CaCdZnO3 (P3m1) (-3% biaxial strain in the (0001) plane) was studied in SevenNet-l3i5 (machine-learned potential), where its volume equals 15.3 Å³ per atom.
trigonal TiNbV2N4 (#156) (-4.5% biaxial strain in the (0001) plane) was studied in PBEsol, where its volume equals 10.7 Å³ per atom.
trigonal BAlN2 (#156) was studied in LDA, where its volume equals 8.0 Å³ per atom.
hexagonal zinc(II) sulfide (#186) (started as P63mc (form 1)) was studied in MACE-MPA-0 (machine-learned potential), where its volume equals 20.2 Å³ per atom. In the lab, it shows a volume of 19.78 Å³/atom (16-layer polytype, diffraction).
cubic Cu7Ni (#225) (-0.8% biaxial strain in the (001) plane) was studied in GFN1-xTB (tight binding), where its volume equals 13.6 Å³ per atom.
trigonal ZrTi2N3 (#164) was studied in LDA, where its volume equals 9.9 Å³ per atom.
Within PBEsol, hexagonal Co5Pd2SiGe3 (#187) (at 6 GPa) is found to have a volume of 12.5 Å³ per atom.
hexagonal Ru9Rh (#187) (-2.4% biaxial strain in the (0001) plane) was studied in PBEsol, where its volume equals 12.9 Å³ per atom.
Within LDA, tetragonal Mg2PdZn (#123) is found to have a volume of 15.6 Å³ per atom.
Within r2SCAN, tetragonal ordered Hf0.25Zr0.75S2 (#121) is found to have a volume of 20.9 Å³ per atom.
monoclinic ordered Hf0.5Ti0.5RuO4 (#10) (-1.2% uniaxial strain along [100]) was studied in PBEsol, where its volume equals 10.9 Å³ per atom.
cubic LiZrAu2 (#225) (at 2 GPa) was studied in RPBE, where its volume equals 18.2 Å³ per atom.
monoclinic NbW2MoSi8 (#10) was studied in LDA, where its volume equals 13.4 Å³ per atom.
Within LDA, tetragonal SnCuO2 (#99) is found to have a volume of 14.4 Å³ per atom.
Within PBEsol, trigonal Hf5MoC4 (#164) (at 6 GPa) is found to have a volume of 13.9 Å³ per atom.
Within GFN1-xTB (tight binding), hexagonal ordered MoS0.5Se1.5 (#187) (remark: doubtful: it relaxed to a cell whose proportions differ from the given one's by over 8%) is found to have a volume of 19.6 Å³ per atom.